formula & space group & case & theory & volume [Å³/atom] & experiment \\
\hline
wurtzite CuI & P63mc & - & GFN1-xTB (tight binding) & 29.7 & volume 28.51 Å³/atom (diffraction) \\
fcc palladium & - & external pressure of 6 GPa & EAM (force field) & 14.3 & Pd (Fm-3m) at ambient pressure: volume 14.71 Å³/atom (diffraction) \\
GaPt$_{5}$P & #123 & - & LDA & 14.6 & - \\
LiAgGe & P63/mmc & - & PBE+D3(BJ) & 16.3 & - \\
α-GeTe & R3m & +0.8% biaxial strain in the (0001) plane & MACE-MPA-0 (machine-learned potential) & 28.8 & unstrained GeTe (Fm-3m): volume 27.16 Å³/atom (diffraction) \\
potassium telluride & #225 & external pressure of 1.5 GPa & PBEsol & 40.3 & K2Te (Fm-3m) at ambient pressure: volume 45.15 Å³/atom (diffraction) \\
AlBAs$_{2}$ & #115 & - & PET-OMAD-S (machine-learned potential) & 18.0 & - \\
cubic rhenium trioxide & - & -2.25% uniaxial deformation along [110] & PBEsol & 13.1 & unstrained ReO3 (Pm-3m): volume 13.02 Å³/atom (diffraction) \\
cubic cesium silver bismuth bromide & - & external pressure of 1.5 GPa & PBEsol & 33.4 & - \\
scheelite-type BaWO4 & I41/a & - & LDA & 15.9 & - \\
AlB$_{5}$N$_{6}$ & #157 & - & PBEsol & 6.6 & - \\
PtIn2 & Fm-3m & - & PBE+SOC & 22.6 & volume 21.37 Å³/atom (diffraction) \\
Ti$_{2}$CN & #187 & - & PBEsol & 11.3 & - \\
AlAgRuTi & #119 & - & PET-OMat-S (machine-learned potential) & 15.4 & - \\
rocksalt sodium fluoride & #225 & - & PBE+D3(BJ) & 12.4 & volume 12.49 Å³/atom (341 K, diffraction) \\
SrGaSnH & P3m1 & +4.5% uniaxial strain along [0001] & r2SCAN & 22.9 & unstrained SrGaSnH (P3m1): volume 22.59 Å³/atom (diffraction) \\
SnGa$_{2}$Li & #225 & - & rev-vdW-DF2 & 21.7 & - \\
Heusler AlCu$_{2}$Sc & - & - & PET-OMAD-S (machine-learned potential) & 14.4 & - \\
Ti2ZrC3 & I4/mmm & - & LDA & 10.7 & - \\
zincblende boron phosphide & - & - & PBEsol & 11.6 & volume 11.68 Å³/atom (diffraction) \\
Zn$_{4}$TeO$_{3}$ & #215 & - & PET-OMAD-S (machine-learned potential) & 14.9 & - \\
zinc-blende BeS & F-43m & - & PBEsol & 14.1 & - \\
AlNaSi & #129 & - & PBEsol & 20.5 & volume 21.03 Å³/atom (diffraction) \\
PbAg & #123 & - & PBEsol & 22.9 & - \\